{"formula": "monoclinic SbAs", "sg": "C2/c", "xc": "rev-vdW-DF2", "remark": "doubtful: the cells may differ in a second way, such as a distortion that only some of them made, so their differences needn't come from the stated change", "D(E) averaged from about 0.4 eV below to about 0.4 eV above EF [states/eV per atom]": 0.194, "energy difference ΔE with respect to the Imm2 ordered configuration [meV per atom]": 28.43}
{"formula": "orthorhombic POCl3", "sg": "Pmn2_1", "xc": "MACE-MPA-0+D3(BJ) (machine-learned potential)", "remark": "doubtful: it relaxed to a cell whose proportions differ from the given one's by over 8%", "lowest Γ-point phonon frequency excluding acoustic modes (imaginary reported as negative) [1/cm]": 24.76}
{"formula": "alpha-TeO2", "case": "+3% isotropic strain within the (001) plane", "xc": "r²SCAN", "average electron effective mass [m0]": 0.92}
{"formula": "Sc3Ni", "sg": "Cmcm", "xc": "PET-OMat-S (machine-learned potential)", "V/N [Å³/atom]": 20.6}
{"formula": "AgTlGeF6", "sg": "F-43m", "xc": "LDA", "V/N [Å³/atom]": 15.8}
{"formula": "cubic Ne", "sg": "Fm-3m", "xc": "HSE06+BSE", "Eb (lowest direct exciton) [eV]": 3.974, "energy of the lowest optically active exciton [eV]": 10.68, "refractive index at 589 nm including excitonic effects": 1.160, "expt.": "Ne (Fm-3m): exciton binding = 4.22 eV (by optical transmission, on a film)"}
{"formula": "tetragonal LiCuSO4", "sg": "I-4", "xc": "PBEsol", "lowest Γ-point phonon frequency excluding acoustic modes (imaginary reported as negative) [1/cm]": 94.56, "average high-frequency dielectric constant": 2.875, "n_avg (long-wavelength limit, mean over directions)": 1.696}
{"formula": "orthorhombic Al2O3", "sg": "Pnma", "xc": "HSE06", "calculated density [g cm⁻³]": 3.021, "average nearest-neighbor distance ⟨dNN⟩ [Å]": 1.781, "lattice parameter along the a axis [Å]": 5.361, "unit cell dimension b [Å]": 2.797, "length of lattice vector c [Å]": 14.95, "average Al-site bond length (first coordination sphere) [Å]": 2.070, "expt.": "Al2O3 (phase not stated): density = 3.97 g/cm³ (fibre)"}